Formula	Space group	Case	Theory	Remark	Calculated band gap [eV]	experiment
Ti3Cu	Pm-3m	(110) biaxial strain, ε = +1%	DFT (LDA)	-	0.00	-
Cs2InBiI6	R3	+1.5% shear strain between [1-100] and [0001]	DFT-HSE06	doubtful: the cells may differ in a second way, such as a distortion that only some of them made, so their differences needn't come from the stated change	0.78	-
C4H6O	C2/c	-	SCC-DFTB+LJ (tight binding)	-	4.25	-
Ba3Fe2PbO9	P-3m1	-	DFT-HSE06	-	0.00	-
TiCoGe	P-62m	under 10 GPa pressure	optB88-vdW	-	0.00	-
rhombohedral Al4C3	-	+3.6% [1-100]/[11-20] shear strain	DFT-HSE06	-	1.87	unstrained Al4C3 (R-3m): band gap 2.3 eV (single crystal, optical absorption)
SnTiO4	Cc	-	DFT-PBEsol	-	3.86	-
HfCu2Zn	P4/mmm	-	DFT-HSE06	-	0.00	-
K2TaNbO6	P4/mmm	-	DFT-HSE06	-	2.87	KTa0.5Nb0.5O3 (alloy): band gap 3.6 eV
TaNbP2	Pc	-	LMBJ	-	0.00	-
HfCrPt6	P4/mmm	-	WC	-	0.00	-
ZrAu3	Pmmn	(010) biaxial strain, ε = -3%	DFT (LDA)	-	0.00	-
Rh3PtAl4	Pmmm	-	DFT-HSE06	-	0.00	-
HfZrNb2N4	P3m1	on the lattice of HfZrRu2N4	HSE06+D3(BJ)	-	0.00	-
C12H16ZnN2S8	C2/m	-	HSE06+D3(BJ)	-	2.15	-
Ir4HgGa3	P4/mmm	-	DFT (LDA)	-	0.00	-
KBe4As3	P4/mmm	-	sX-LDA	-	0.77	-
Ti2MoGa2	P4/mbm	-	DFT-r2SCAN	-	0.00	-
PbCd2SSe2	Cm	at the lattice parameters of HgCd2SSe2	DD-RSH-CAM	-	2.31	-
ZrRhAl5	P4/mmm	(100) biaxial strain, ε = -1.6%	SCAN	-	0.00	-
PbCdF4	P4/mmm	at 15 GPa	rSCAN	-	3.54	-
C4H4Cl2HgN2O	P2_1/c	under 6 GPa pressure	SCAN+rVV10	-	2.78	-
Cu2Al3	P-3m1	+2.4% [1-100] uniaxial strain, lateral dimensions fixed	DFT-HSE06	-	0.00	-
Sn3Si3C4Ge2	Pmm2	-	BEEF-vdW	-	0.00	-